DFT results

Compound & Space group & Case & measured & Method & Result \\
\hline
V$_{2}$Nb$_{3}$Ta$_{3}$N$_{8}$ & P3m1 & -3% uniaxial strain along [11-20] & - & DFT-r2SCAN & mean density of states in a window of roughly ±0.4 eV centred on E$_{F}$ 0.094 states/eV per atom; E(ε) − E(0) 17.76 meV per atom; longitudinal stress in uniaxial tension (+) or compression (−) -18.81 GPa \\
BaMn2As2 & I4/mmm & spins alternating (001) planes & BaMn2As2 (tetragonal ThCr2Si2-type, I4/mmm): ordered moment 3.88 μB (for Mn, 10 K, neutron powder diffraction) & AM05 & mean density of states in a window of roughly ±0.4 eV centred on E$_{F}$ 0.779 states/eV per atom; largest atomic spin magnetic moment 2.049 μ_B \\